Simulation summary

marcasite-type RuAs2 in Pnnm, +2% uniaxial strain along [001] | PET-OMat-S+D3(BJ) (machine-learned potential) | average lattice thermal conductivity at 300 K 33.99 W/(m K) | average lattice thermal conductivity of the isotopically pure crystal at 300 K 36.18 W/(m K) [expt.: unstrained RuAs2 (Pnnm): thermal conductivity = 16 W/(m K) (polycrystal, 295 K, laser flash)]
Ge (germanium) in Pbam | PET-OMAD-S (machine-learned potential) | average lattice thermal conductivity at 300 K 14.37 W/(m K) | average lattice thermal conductivity of the isotopically pure crystal at 300 K 15.14 W/(m K) [expt.: Ge (cubic, Fd-3m): thermal conductivity = 0.586 W/(cm K) (300 K)]
ZrS<sub>2</sub> (zirconium(IV) sulfide) in P6<sub>3</sub>mc | PET-OMat-S+D3(BJ) (machine-learned potential) | average lattice thermal conductivity at 300 K 8.980 W/(m K) | κ<sub>L</sub> perpendicular to c at 300 K 12.29 W/(m K) | lattice thermal conductivity κ<sub>L</sub> along c at 300 K 2.360 W/(m K) | average lattice thermal conductivity of the isotopically pure crystal at 300 K 9.129 W/(m K) [expt.: ZrS2 (P-3m1): thermal conductivity = 2.22 W/(m K)]
cubic aluminium phosphide | PET-OMAD-S (machine-learned potential) | average lattice thermal conductivity at 300 K 83.30 W/(m K) | average lattice thermal conductivity of the isotopically pure crystal at 300 K 83.30 W/(m K) [expt.: thermal conductivity = 92 W/(m K) (cubic)]
InAgSTe in I2<sub>1</sub>2<sub>1</sub>2<sub>1</sub> | PET-MAD-S 1.6 (machine-learned potential) | average lattice thermal conductivity at 300 K 0.395 W/(m K) | average lattice thermal conductivity of the isotopically pure crystal at 300 K 0.395 W/(m K)
zinc-blende indium(III) phosphide, -2.25% biaxial strain in the (110) plane | PET-MAD-S 1.6 (machine-learned potential) | average lattice thermal conductivity at 300 K 68.18 W/(m K) | average lattice thermal conductivity of the isotopically pure crystal at 300 K 68.92 W/(m K) [expt.: InP (F-43m): thermal conductivity = 0.68 W/(cm K) (300 K, n-type)]
GaAlP<sub>2</sub> in P-4m2, 4 + 4 superlattice | PET-OMat-S+D3(BJ) (machine-learned potential) | average lattice thermal conductivity at 300 K 42.12 W/(m K) | κ<sub>L</sub> perpendicular to c at 300 K 48.48 W/(m K) | lattice thermal conductivity κ<sub>L</sub> along c at 300 K 29.41 W/(m K) | average lattice thermal conductivity of the isotopically pure crystal at 300 K 43.57 W/(m K)
Cd2SeS in P-4m2 | r2SCAN meta-GGA | average lattice thermal conductivity at 300 K 9.663 W/(m K) | κ<sub>L</sub> perpendicular to c at 300 K 9.709 W/(m K) | lattice thermal conductivity κ<sub>L</sub> along c at 300 K 9.572 W/(m K) | average lattice thermal conductivity of the isotopically pure crystal at 300 K 9.990 W/(m K)
Ge<sub>3</sub>Sn in P-3m1 | PET-OMat-S (machine-learned potential) (remark: metallic, and in good metals electrons carry most of the heat; the lattice part leaves out scattering by electrons, so may be too high) | average lattice thermal conductivity at 300 K 17.56 W/(m K) | κ<sub>L</sub> perpendicular to c at 300 K 20.10 W/(m K) | lattice thermal conductivity κ<sub>L</sub> along c at 300 K 12.47 W/(m K) | average lattice thermal conductivity of the isotopically pure crystal at 300 K 18.89 W/(m K)
Zn<sub>2</sub>Mg<sub>3</sub>O<sub>5</sub> in R-3m, at 6 GPa | r2SCAN meta-GGA | average lattice thermal conductivity at 300 K 14.32 W/(m K) | κ<sub>L</sub> perpendicular to c at 300 K 16.66 W/(m K) | lattice thermal conductivity κ<sub>L</sub> along c at 300 K 9.630 W/(m K) | average lattice thermal conductivity of the isotopically pure crystal at 300 K 14.88 W/(m K)
Hg<sub>3</sub>MgSe<sub>4</sub> in P-43m | DFT (PBEsol) | average lattice thermal conductivity at 300 K 1.032 W/(m K) | average lattice thermal conductivity of the isotopically pure crystal at 300 K 1.033 W/(m K)
MgTe in F-43m, -0.8% biaxial strain in the (001) plane | PET-OMat-S (machine-learned potential) | average lattice thermal conductivity at 300 K 13.24 W/(m K) | κ<sub>L</sub> perpendicular to c at 300 K 13.00 W/(m K) | lattice thermal conductivity κ<sub>L</sub> along c at 300 K 13.71 W/(m K) | average lattice thermal conductivity of the isotopically pure crystal at 300 K 13.69 W/(m K)
ZnCd<sub>5</sub>S<sub>6</sub> in P3m1 | PET-OMat-S (machine-learned potential) | average lattice thermal conductivity at 300 K 7.949 W/(m K) | κ<sub>L</sub> perpendicular to c at 300 K 7.472 W/(m K) | lattice thermal conductivity κ<sub>L</sub> along c at 300 K 8.904 W/(m K) | average lattice thermal conductivity of the isotopically pure crystal at 300 K 8.222 W/(m K)
delafossite CuYO<sub>2</sub> in R-3m, +4.5% shear strain between [11-20] and [1-100] | PET-OMat-S+D3(BJ) (machine-learned potential) | average lattice thermal conductivity at 300 K 14.21 W/(m K) | κ<sub>L</sub> perpendicular to c at 300 K 13.02 W/(m K) | lattice thermal conductivity κ<sub>L</sub> along c at 300 K 16.60 W/(m K) | average lattice thermal conductivity of the isotopically pure crystal at 300 K 14.34 W/(m K)
CdHg3Te4 in R3m | DFT (PBEsol) (remark: doubtful) | average lattice thermal conductivity at 300 K 1.642 W/(m K) | lattice thermal conductivity κ<sub>L</sub> along c at 300 K 1.285 W/(m K) | average lattice thermal conductivity of the isotopically pure crystal at 300 K 1.650 W/(m K)
AlInSb<sub>2</sub> in P3m1 | PET-OMat-S (machine-learned potential) | average lattice thermal conductivity at 300 K 11.69 W/(m K) | κ<sub>L</sub> perpendicular to c at 300 K 12.82 W/(m K) | lattice thermal conductivity κ<sub>L</sub> along c at 300 K 9.432 W/(m K) | average lattice thermal conductivity of the isotopically pure crystal at 300 K 11.79 W/(m K)
GeSi<sub>2</sub> in I4<sub>1</sub>/amd | PET-MAD-S 1.6 (machine-learned potential) | average lattice thermal conductivity at 300 K 66.12 W/(m K) | κ<sub>L</sub> perpendicular to c at 300 K 76.96 W/(m K) | lattice thermal conductivity κ<sub>L</sub> along c at 300 K 44.44 W/(m K) | average lattice thermal conductivity of the isotopically pure crystal at 300 K 77.24 W/(m K)
AgAlGeO4 in I-4 | r2SCAN meta-GGA (remark: doubtful) | average lattice thermal conductivity at 300 K 2.824 W/(m K)
PbAs<sub>2</sub>O<sub>6</sub> in P-31m | DFT (PBEsol) (remark: doubtful) | average lattice thermal conductivity at 300 K 7.669 W/(m K) | κ<sub>L</sub> perpendicular to c at 300 K 9.804 W/(m K) | lattice thermal conductivity κ<sub>L</sub> along c at 300 K 3.399 W/(m K) | average lattice thermal conductivity of the isotopically pure crystal at 300 K 7.685 W/(m K)
Al<sub>5</sub>GaP<sub>6</sub> in P-4m2, at 3 GPa | PET-OMat-S (machine-learned potential) | average lattice thermal conductivity at 300 K 45.29 W/(m K) | κ<sub>L</sub> perpendicular to c at 300 K 50.66 W/(m K) | lattice thermal conductivity κ<sub>L</sub> along c at 300 K 34.56 W/(m K) | average lattice thermal conductivity of the isotopically pure crystal at 300 K 45.91 W/(m K)
RhNaCs<sub>2</sub>Cl<sub>6</sub> in Fm-3m | r2SCAN meta-GGA | average lattice thermal conductivity at 300 K 0.835 W/(m K) | average lattice thermal conductivity of the isotopically pure crystal at 300 K 0.837 W/(m K)
Ti<sub>2</sub>Sc<sub>2</sub>O<sub>7</sub> in C2/m | PET-MAD-S 1.6 (machine-learned potential) | average lattice thermal conductivity at 300 K 6.320 W/(m K) | average lattice thermal conductivity of the isotopically pure crystal at 300 K 6.329 W/(m K)
wurtzite beryllium selenide, +4.5% shear strain between [1-100] and [11-20] | PET-OMat-S (machine-learned potential) | average lattice thermal conductivity at 300 K 77.06 W/(m K) | κ<sub>L</sub> perpendicular to c at 300 K 78.00 W/(m K) | lattice thermal conductivity κ<sub>L</sub> along c at 300 K 75.19 W/(m K) | average lattice thermal conductivity of the isotopically pure crystal at 300 K 170.1 W/(m K)
AlIn<sub>2</sub>As<sub>3</sub> in P6<sub>3</sub>mc | PET-MAD-S 1.6+D3(BJ) (machine-learned potential) | average lattice thermal conductivity at 300 K 18.00 W/(m K) | κ<sub>L</sub> perpendicular to c at 300 K 19.78 W/(m K) | lattice thermal conductivity κ<sub>L</sub> along c at 300 K 14.45 W/(m K) | average lattice thermal conductivity of the isotopically pure crystal at 300 K 18.03 W/(m K)
BeHg4Se5 in I-4 | r2SCAN meta-GGA (remark: doubtful) | average lattice thermal conductivity at 300 K 0.467 W/(m K) | lattice thermal conductivity κ<sub>L</sub> along c at 300 K 0.436 W/(m K) | average lattice thermal conductivity of the isotopically pure crystal at 300 K 0.467 W/(m K)
AlBN<sub>2</sub> in P3m1, at 5 GPa | PET-OMat-S (machine-learned potential) | average lattice thermal conductivity at 300 K 30.01 W/(m K) | κ<sub>L</sub> perpendicular to c at 300 K 24.61 W/(m K) | lattice thermal conductivity κ<sub>L</sub> along c at 300 K 40.83 W/(m K) | average lattice thermal conductivity of the isotopically pure crystal at 300 K 30.29 W/(m K)
B<sub>2</sub>PSb in R3m, at 4 GPa | PET-OMAD-S (machine-learned potential) | average lattice thermal conductivity at 300 K 140.4 W/(m K) | κ<sub>L</sub> perpendicular to c at 300 K 154.9 W/(m K) | lattice thermal conductivity κ<sub>L</sub> along c at 300 K 111.6 W/(m K) | average lattice thermal conductivity of the isotopically pure crystal at 300 K 163.9 W/(m K)
ZnBe<sub>3</sub>Te<sub>4</sub> in P-43m | DFT (PBEsol) | average lattice thermal conductivity at 300 K 27.41 W/(m K) | average lattice thermal conductivity of the isotopically pure crystal at 300 K 31.74 W/(m K)
ZnNa<sub>2</sub>O<sub>2</sub> in I4/mmm | r2SCAN meta-GGA | average lattice thermal conductivity at 300 K 5.656 W/(m K) | κ<sub>L</sub> perpendicular to c at 300 K 5.173 W/(m K) | lattice thermal conductivity κ<sub>L</sub> along c at 300 K 6.622 W/(m K) | average lattice thermal conductivity of the isotopically pure crystal at 300 K 5.777 W/(m K)
fluorite CdF2 in Fm-3m | DFT (PBEsol) (remark: doubtful: two programs disagree under PBEsol) | average lattice thermal conductivity at 300 K 4.154 W/(m K) | average lattice thermal conductivity of the isotopically pure crystal at 300 K 4.165 W/(m K) [expt.: thermal conductivity = 4.3 W/(m K) (300 K)]
sphalerite zinc(II) selenide, -3% uniaxial strain along [111] | r2SCAN meta-GGA | average lattice thermal conductivity at 300 K 20.83 W/(m K) | κ<sub>L</sub> perpendicular to c at 300 K 19.97 W/(m K) | lattice thermal conductivity κ<sub>L</sub> along c at 300 K 22.54 W/(m K) | average lattice thermal conductivity of the isotopically pure crystal at 300 K 22.04 W/(m K) [expt.: unstrained ZnSe (F-43m): thermal conductivity = 18 W/(m K) (300 K, CVD material); unstrained ZnSe (cubic, F-43m): thermal conductivity = 18 W/(m K) (single crystal)]
In<sub>4</sub>CdP<sub>4</sub>Se in R3m | r2SCAN meta-GGA (remark: doubtful) | average lattice thermal conductivity at 300 K 13.84 W/(m K) | lattice thermal conductivity κ<sub>L</sub> along c at 300 K 8.996 W/(m K)